Ba4Tl3InBi4 (space group Cm) by r2SCAN+D4 (remark: doubtful) → conduction-band effective mass 0.27 mₑ
GaVO4 (space group Cmcm) by DFT-r2SCAN (remark: doubtful) → conduction-band effective mass 3.37 mₑ
InBrI2 (space group #8) by rVV10 (remark: without LO-TO splitting) → highest-frequency Γ mode without LO–TO splitting 227 1/cm
ordered Si0.5Ge0.25Sn0.25 (space group #8) by DFT-PBEsol → λep 0.641, conduction-electron mean free path at 300 K 8.651 nm
Ruddlesden-Popper distrontium titanate (space group #139) by DFT-PBEsol → E_f -3.18 eV atom⁻¹ [expt.: formation enthalpy = -2288 kJ/mol (298 K, Kubaschewski's thermochemical tables)]
BaGa3In (space group #107) by PET-OMAD-S (machine-learned potential) → bulk modulus 46 GPa
tellurium(IV) oxide (space group #43), +3% biaxial strain in the (001) plane, other dimensions held by DFT-r2SCAN → softest optical mode frequency at q = 0 (negative if unstable) 120.8 1/cm, direction-averaged optical dielectric constant 4.326, n_avg (long-wavelength limit, mean over directions) 2.080 [expt.: unstrained TeO2 (P41212): refractive index = 2.27 (at 633 nm); unstrained TeO2 (alpha, tetragonal paratellurite, P41212): electronic permittivity = 5.38 (single crystal, along c, 300 K, FT-IR reflectance)]
Cs2SeN2 (space group R-3m) by PET-MAD-S 1.6+D3(BJ) (machine-learned potential) → G_Hill 9.37 GPa, Hill-averaged Young's modulus 23.27 GPa, elastic stiffness constant C11 28.04 GPa, elastic stiffness constant C12 9.35 GPa, elastic stiffness constant C13 5.64 GPa, elastic stiffness constant C33 38.69 GPa
LuScTa2O8 (space group #5) by DFT-r2SCAN → softest optical mode frequency at q = 0 (negative if unstable) 107.6 1/cm, direction-averaged optical dielectric constant 4.656, n_avg (long-wavelength limit, mean over directions) 2.158
lutetium orthoarsenate (space group #125) by DFT-PBEsol → static dielectric constant 13.1
Au2Al (space group #140) by SCAN → calculated energy band gap 0.00 eV [expt.: Au2Al (phase not stated): band gap = 0 eV (metallic, no gap)]
RhCu2Ga (space group #123) by SevenNet-0 (machine-learned potential) → elastic stiffness constant C44 39.89 GPa, isotropic Poisson ratio (VRH) 0.407, polycrystalline longitudinal sound velocity 4.586 km/s, transverse acoustic velocity vT in polycrystalline form 1.812 km/s, elastic-constant Debye temperature TD 260.0 K
CsVBr6 (space group #12) by rev-vdW-DF2 → E_f -1.23 eV atom⁻¹
ScZr4Tl (space group #65) by DFT-PBEsol (remark: without LO-TO splitting) → highest-frequency Γ mode without LO–TO splitting 201 1/cm
Sb2SnSe5 (space group #1) by TM (remark: doubtful: it includes the strain energy of another functional's geometry) → E_f -0.21 eV atom⁻¹
Al3B2As5 (space group #160) by TASK → calculated energy band gap 1.06 eV
LaMoN3 (space group #26) by WC (remark: doubtful: it relaxed to a cell whose proportions differ from the given one's by over 8%) → calculated energy band gap 0.11 eV
PdCuPO (space group #129) by MACE-MPA-0 (machine-learned potential) → E_f -0.36 eV atom⁻¹
AuZrAsO5 (space group #15) by r2SCAN0+SOC → calculated energy band gap 4.11 eV
KTlS3 (space group Cmc21), +3.38% shear strain between [001] and [010] by PET-OMat-S (machine-learned potential) → strain energy Es 0.704 meV/atom, tangential stress 0.233 GPa
RbNaCdSe2 (space group I-4m2) by mBEEF → conduction-band effective mass 0.24 mₑ
ordered LaOBr0.25Cl0.25I0.5 (space group #107) by HISS+SOC → polycrystalline longitudinal sound velocity 2.955 km/s, transverse acoustic velocity vT in polycrystalline form 1.853 km/s, elastic-constant Debye temperature TD 209.4 K
ordered InP0.5Sb0.5 (space group #156) by DFT-PBEsol → E_f -0.08 eV atom⁻¹
Fe2RuCo3Ga6 (space group #12) by DFT-r2SCAN (remark: doubtful) → net spin moment 0.23 μB per atom